{"formula": "TiVO4", "sg": "Pnc2", "case": "-3% uniaxial strain along [001]", "xc": "r2SCAN", "lattice constant c [Å]": 5.313}
{"formula": "Ni2Fe3", "sg": "C2/m, no. 12", "case": "[001] axis strained uniaxially by -0.75%", "xc": "PBEsol", "magnetization M [μB per atom]": 1.7, "experimental value": "unstrained Fe0.6Ni0.4 (alloy, Fm-3m): saturation moment per atom = 1.673 μB (5 K, SQUID magnetometry)"}
{"formula": "Zn4Mg3O7", "sg": "R3m, no. 160", "case": "R3m ordering, 14% unlike pairs", "xc": "PBE+D3", "E_rel (reference: R3m ordering, 29% unlike pairs) [meV atom⁻¹]": 2.424}
{"formula": "Si2GeO6", "sg": "C2", "xc": "HSE06@PBE", "calculated band gap [eV]": 6.8}
{"formula": "Cr4Y2Ba6O15", "sg": "C2, no. 5", "xc": "PBE+U", "largest local spin magnetic moment μ_spin [μ_B]": 2.880}
{"formula": "Pd2PtFe", "sg": "F-43m, no. 216", "xc": "PBEsol", "density ρ [g/cc]": 13.43, "mean nearest-neighbor separation [Å]": 2.651, "cell parameter a [Å]": 6.121, "average nearest-neighbor distance at the 8-coordinate Pd site [Å]": 2.651}
{"formula": "SrZn4S5", "sg": "R-3m", "xc": "PBEsol", "formation enthalpy [eV per atom]": -0.8}
{"formula": "indium(II) sulfide", "sg": "P63mc, no. 186", "xc": "PBEsol", "energy difference ΔE with respect to the Pnnm phase [meV atom⁻¹]": 248.3}
{"formula": "Co3Mo3Ta2", "sg": "Amm2, no. 38", "case": "pressure: 7.5 GPa", "xc": "PBE", "cell parameter a [Å]": 4.341, "length of lattice vector b [Å]": 5.171, "lattice constant c [Å]": 10.05, "density ρ [g/cc]": 12.17, "mean nearest-neighbor separation [Å]": 2.561, "min. Co–1NN distance [Å]": 2.551}
{"formula": "Zn2Ge2N3Cl3", "sg": "R3, no. 146", "xc": "PET-OMAD-S (machine-learned potential)", "shear modulus (VRH average) [GPa]": 33.87, "Young's modulus (Voigt–Reuss–Hill average) [GPa]": 91.46, "second-order elastic constant C11 [GPa]": 252.3, "second-order elastic constant C12 [GPa]": 93.85, "second-order elastic constant C13 [GPa]": 29.86, "second-order elastic constant C33 [GPa]": 153.9}
{"formula": "Sc3Ge2Cl", "sg": "P-3m1, no. 164", "xc": "PBEsol", "atomic volume [Å^3/atom]": 20}
{"formula": "GaAlP2", "sg": "P3m1", "xc": "LDA", "bulk elastic modulus [GPa]": 87}